First-principles data

crystal	symmetry	system	experimental value	method	remark	average volume per atom [Å³ per atom]
Ti2PdNiSi4 (titanium palladium nickel silicide)	Pm, no. 6	-1.2% uniaxial strain parallel to [010]	-	PET-OMat-S (machine-learned potential)	-	13.8
intermetallic IrCu6	R-3m, no. 166	-	-	PBEsol	-	11.9
Ti3Te4 (titanium telluride)	P63/m, no. 176	-	-	r²SCAN	-	26.7
CdZn5S4Te2	R3	-	-	r²SCAN	-	23.2
manganese aluminum	Pm-3m, no. 221	-1.5% uniaxial strain parallel to [111]	-	PBEsol	-	12.3
Sc4S2SeTe3	Imm2	-	-	r²SCAN	-	24.5
Ru2NiSi2	I4mm	-	-	MACE-MPA-0 (machine-learned potential)	-	12.2
TaTi3Co12	Immm	-	-	MACE-MPA-0 (machine-learned potential)	doubtful: it relaxed to a cell whose proportions differ from the given one's by over 8%	12.0
Mg3Al2S5Se	R3, no. 146	-	-	r²SCAN	-	23.4
K2CuC2O6	Fdd2, no. 43	under an applied pressure of 3 GPa	K2CuC2O6 (Fdd2) at ambient pressure: volume 14.11 Å³/atom (diffraction)	PBEsol	-	12.9
HP1-silicon disulfide	P21/c, no. 14	-	SiS2 (I-42d): volume 21.34 Å³/atom (diffraction)	HSE06+D3	-	24.0
FeZnPb2O6 (iron zinc lead oxide)	R3, no. 146	+3% uniaxial strain parallel to [0001]	-	PET-OMat-S (machine-learned potential)	-	13.2
SrGe5Te6	C2/m, no. 12	-	-	PET-OMat-S (machine-learned potential)	-	29.6
γ-Si3N4	Fd-3m	+0.8% uniaxial strain along [110]	unstrained Si3N4 (P63/m): volume 10.39 Å³/atom (200 K, diffraction)	HSE06	-	8.2
AuBiO2 (gold bismuth oxide)	P63/mmc, no. 194	-	-	MACE-MPA-0 (machine-learned potential)	-	18.7
ordered Sn0.5Si3.5C	Cm, no. 8	+1.6% biaxial strain parallel to (001)	-	PBEsol	-	17.2
C4H4O2	P21, no. 4	under an applied pressure of 1.5 GPa	C4H4O2 (P21) at ambient pressure: volume 10.77 Å³/atom (262 K, diffraction)	rVV10	-	9.0
LaYGeN2O2	P3m1, no. 156	-	-	HSE06	-	16.9
Ge5SSe3Te	R3m, no. 160	under an applied pressure of 2 GPa	-	SevenNet-l3i5 (machine-learned potential)	-	23.0
carbon disulfide	Pnma, no. 62	-	-	BEEF-vdW	-	31.8
PbSi2 (lead silicide)	P3m1, no. 156	-	-	PBEsol	-	25.9
Nb3Mo2Cu	P4/mmm	-	-	r²SCAN+SOC	-	16.1
PdPtBi2O8 (palladium platinum bismuth oxide)	P2/m, no. 10	+1% biaxial strain parallel to (100)	-	PBEsol	-	12.9
C12H12Sb2S2	P-1	at 3 GPa	-	r²SCAN+rVV10	-	10.7
C20H10N4S2	P-1	at 2 GPa	-	rVV10	-	10.0
C3H20N4O10	Fmm2, no. 42	under an applied pressure of 3 GPa	C3H20N4O10 (Fmm2) at ambient pressure: volume 8.10 Å³/atom (diffraction)	HSE06+D3(BJ)	-	7.3
Cd6Mg2Se5Te3	P3m1, no. 156	-	-	r²SCAN	-	30.6
Hf3ZrN2Te2	P3m1, no. 156	-	-	MACE-MPA-0 (machine-learned potential)	-	17.4
Pb4CdS4Te	I4/m, no. 87	-	-	r²SCAN	-	27.2
Bi2SbS4	Imma, no. 74	-2% uniaxial strain parallel to [100]	-	PBEsol	-	25.8
Cu2ZnGeS3Te	Cm	-	-	r²SCAN	-	20.5
Cu3InO6 (copper indium oxide)	Cmmm, no. 65	-	-	BEEF-vdW	doubtful	11.1